First-principles data

MgS (P42/mnm); DSH; calculated band gap 5.6 eV
InGaN2 (R-3m); HSE12s; calculated band gap 1.9 eV; vs lab value: In0.5Ga0.5N (alloy, wurtzite, P63mc): band gap = 1.75 eV (film, 295 K, optical absorption)
ScCu2Si2 (I4/mmm); HISS; calculated band gap 0.0 eV
CoAl4As4Se (R3m); HSE06; calculated band gap 1.5 eV
SnSi5 (Imm2); B3PW91; calculated band gap 1.3 eV
Zn2Sc6O (Fm-3m), on the lattice of Mg2Sc6O; HSE06; calculated band gap 0.0 eV
W2MoCr (Fm-3m), lattice fixed to that of V2MoCr; PBEsol+SOC; calculated band gap 0.0 eV
SrTeF6 (Fm-3m), lattice fixed to that of CaTeF6; HSE06; calculated band gap 5.7 eV